Calculated properties

Formula; Space group; System; experiment; Functional; Remark; Magnetic moment per atom [μ_B/atom]
DyCuNiGe2; I-4m2; -4.5% uniaxial strain along [100]; -; rMS-RPBEl; -; 0.95
Ti2FeF9; P-3m1; -; -; r²SCAN; -; 0.42
MnIrO4; P21; in the MnCoO4 lattice; -; LDA; -; 0.37
rutile vanadium(IV) oxide; P42/mnm; sheared by +3% between the [001] and [100] axes; -; PBEsol+U; -; 0.33
C12H11Cl3CoN6; P-1; -; -; OFR2; -; 0.09
Ru3AgCo3; R3m; -; -; GGA-PBEsol; -; 0.51
TbMnSb2; P4/nmm; -1.2% biaxial strain in the (001) plane; -; r²SCAN; -; 1.56
MnIn; P4/mmm; -; -; r2SCAN+SOC; -; 1.88
Ti2ZrMoSe8; C2/m; (100)-plane biaxial strain: +1.5%; -; rVV10; -; 0.16
MgCoIrSn; F-43m; biaxially strained by +3% in the (110) plane, cell otherwise fixed; -; HLE17; -; 0.31
PbVNO2; P4/mmm; on the lattice of PbTaNO2; -; r²SCAN; -; 0.00
Sc3CoAg2; P4/mmm; -; -; WC; -; 0.07
B2 NiMn; Pm-3m; -; -; HSE; -; 2.50
NpCuSbO; P4/nmm; sheared by +5.4% between the [110] and [001] axes; -; MVS; -; 0.80
chromium mononitride; I4/mmm; (110)-plane biaxial strain: -2%; -; r2SCAN+SOC; -; 0.00
ScAgCu2F8; I-4; +3.6% biaxial strain in the (001) plane, other dimensions held; -; HSE; -; 0.17
Co2Ni3Pt5Cu6; P1; P1 ordering, 59% unlike pairs; -; GGA-PBEsol; -; 0.36
hcp Gd; P63/mmc; -; saturation moment per atom = 7.6 μB; GGA-PBEsol; -; 7.63
calcite-type ferric borate; -; uniaxially strained by +2% along [0001]; -; r2SCAN+rVV10; -; 0.00
K2VBr6; Fm-3m; FM; -; GGA-PBEsol; -; 0.11
Ag2CoSnS4; I-4; +0.5% biaxial strain in the (001) plane; -; HSE; -; 0.00
UCuP2; I4/mmm; +4.5% biaxial strain in the (001) plane, other dimensions held; unstrained UCuP2 (I4/mmm): saturation moment per atom = 0.245 μB (single crystal, magnetisation); GGA-PBEsol; -; 0.44
Ti2MnF9; P-3m1; -; -; GGA-PBEsol; -; 0.50
Ba2MnVO6; Fm-3m; under an applied pressure of 10 GPa; -; r²SCAN; doubtful; 0.21
Fe3Sn; P63/mmc; -; net moment = 1.7 μB/atom (at 2 K, by SQUID magnetometry, on a single crystal); BLYP; -; 1.61
MgCr5O8; F-43m; -; -; r2SCAN-L; -; 1.14
Co4PdPt3; Cm; -; -; SOGGA; -; 1.13
BaInVF6; P3m1; spins parallel; -; r²SCAN; -; 0.22
wolframite-type nickel(II) molybdate; P2/c; -; -; optB88-vdW; -; 0.33
ZnNiO2; R3m; spins up-down-up-down; -; WC; -; 0.00
Fe4Co3Ni; I4/mmm; -; -; BEEF-vdW; -; 2.09
D019 Ni3In; -; -; -; HSEsol; -; 0.37